First-principles data

DFT (LDA) gives NbCo₂NiSi₅ (No. 156) (lattice parameters set to HfCo₂NiSi₅ values) a density of states within about 0.2 eV of the Fermi energy of 0.258 states/eV per atom.
CHGNet 0.3.0 (machine-learned potential) gives Ga₂AlP₃ (No. 8) (3 GPa) an average volume per atom of 20.1 A^3/atom.
DFT-r2SCAN gives PdCu₂Te₆ (No. 162) (+1.5% biaxial strain parallel to (0001), zero out-of-plane strain) an avg. NN distance rNN of 2.722 Å, a d_min(Cu–first shell) of 2.734 Å and a maximum distance from Cu to its first-shell neighbors of 2.734 Å.
SOGGA predicts that Ni₇Sn (No. 225) (3 GPa) has a net magnetization of 0.31 μB per atom.
DFT-HSE06 predicts that MoNbAs₃ (No. 12) (remark: doubtful: it includes the strain energy of another functional's geometry) has a heat of formation of -0.41 eV/atom.
DFT-HSE06 predicts that KGaBiH (No. 156) has a heat of formation of -0.30 eV/atom.
MACE-MPA-0 (machine-learned potential) predicts that Y₄TiSb₅ (No. 87) has a lowest ω_opt(Γ) (< 0 if imaginary) of 44.65 cm⁻¹.
DFT-HSE06 gives FePd₈Cu₂ (No. 12) ((001) plane strained biaxially by -2%) a net magnetization of 0.53 μB per atom.
DFT (LDA) predicts that WZrS₂Se₂ (No. 156) has a density of states within about 0.2 eV of the Fermi energy of 0.309 states/eV per atom.
DFT-r2SCAN gives NaSbTe₂ (No. 15) an average volume per atom of 33.4 A^3/atom.
DFT-PBEsol predicts that La₂ScAlO₆ (No. 87) has a heat of formation of -3.52 eV/atom.
r²SCAN+rVV10 predicts that WAs₂ (tungsten diarsenide) (No. 12) has a density of states within about 0.2 eV of the Fermi energy of 0.392 states/eV per atom.
MS2 predicts that Li₂SiTeO₆ (No. 146) has a hole effective mass mh* harmonically averaged over directions of 3.082 mₑ.
SevenNet-0 (machine-learned potential) gives UFe₄Si₄ (No. 87) (remark: not the ground state) a heat of formation of -0.46 eV/atom.
DFT-r2SCAN gives CsZnP (No. 187) (under uniaxial strain of -2.4% in the [11̄00] direction, other dimensions fixed) a theoretical band gap Eg of 0.94 eV.
DD-r²SCANH predicts that CHF3 (P63) (at 3 GPa) has a theoretical band gap Eg of 16.21 eV.
WC gives TiFe₄In (No. 216) ((111) plane strained biaxially by +2.4%) (remark: doubtful) a density of states within about 0.2 eV of the Fermi energy of 0.698 states/eV per atom, a near-EF spin polarization of 7.43 % and a largest local magnetic moment (spin contribution) of 1.810 Bohr magnetons.
DFT-HSE06 gives Mn₄N (tetramanganese nitride) (No. 221) (+1.6% axial strain in the [111] direction) a density of states within about 0.2 eV of the Fermi energy of 0.515 states/eV per atom, a near-EF spin polarization of -80.99 % and a largest local magnetic moment (spin contribution) of 4.179 Bohr magnetons. Measurements on unstrained Mn4N (Pm-3m) find an ordered moment of 0.9 μB (for Mn, face-centre site).
HLE17 predicts that ZnTe (P6422) (-2.4% biaxial strain in the (11-20) plane) has a theoretical minimum vertical band gap of 0.845 eV. When unstrained ZnTe (cubic, F-43m) is measured, the band gap is 2.25 eV (300 K).
RPA@r²SCAN gives MgAu2In (Fm-3m) a heat of formation of -0.38 eV/atom.
MACE-MPA-0+D3(BJ) (machine-learned potential) gives stannite copper zinc tin sulphide (+2.25% axial strain in the [110] direction) an average volume per atom of 19.7 A^3/atom. Experiment gives unstrained Cu2ZnSnS4 (I-4) a volume of 20.02 Å³/atom (293 K, diffraction).
DFT-PBEsol predicts that Ti3Cu4SiGe (P-6) (on the lattice of Hf3Cu4SiGe) has a theoretical band gap Eg of 0.00 eV.
GFN1-xTB (tight binding) predicts that Be4CdTe5 (I-4m2) has a lowest ω_opt(Γ) (< 0 if imaginary) of 47.10 cm⁻¹.
r²SCAN+rVV10 predicts that FeTa₂TeS₅ (No. 8) has a density of 6.319 g/cm3, an avg. NN distance rNN of 2.392 Å, a lattice parameter a of 12.71 Å, a cell length b of 3.310 Å, a lattice parameter c of 9.921 Å and an angle β between the conventional lattice vectors a and c of 117.3 degrees.
DFT-HSE06 predicts that KNaBeGeCl₆ (No. 146) ((0001) plane strained biaxially by +1%) has an average volume per atom of 29.6 A^3/atom.
DFT-PBEsol gives ZrTiIr (No. 74) ((001) plane strained biaxially by -0.5%) a theoretical band gap Eg of 0.00 eV.
DFT-HSE06 predicts that MoMnIr₆ (No. 187) (remark: not the ground state) has a density of states within about 0.2 eV of the Fermi energy of 0.480 states/eV per atom, a near-EF spin polarization of 33.41 % and a largest local magnetic moment (spin contribution) of 4.025 Bohr magnetons.
DFT-r2SCAN gives ScNi₂InN (No. 123) a bulk modulus B0 of 146 GPa.
rev-vdW-DF2 predicts that MgTe (P-3m1) has a C13 of 10.70 GPa, a C33 of 20.85 GPa, a C44 of 6.34 GPa and a polycrystalline Poisson's ratio ν (Hill average) of 0.318.
DFT-r2SCAN gives ordered Mg₀.₃₇₅Hg₀.₆₂₅S₀.₈₇₅Se₀.₁₂₅ (No. 156) a heat of formation of -0.73 eV/atom.
GFN1-xTB (tight binding) gives TiCo₂NiSi₅ (No. 156) (+0.8% axial strain in the [112̄0] direction) an energy difference ΔE with respect to the unstrained lattice of 0.423 meV per atom and a uniaxial normal stress (compression negative) of 1.189 GPa.
r²SCAN+D3(BJ)-ATM predicts that Ba₂UP₂O₁₀ (No. 12) has an average volume per atom of 15.5 A^3/atom. When it is measured, the volume is 15.35 Å³/atom (293 K, diffraction).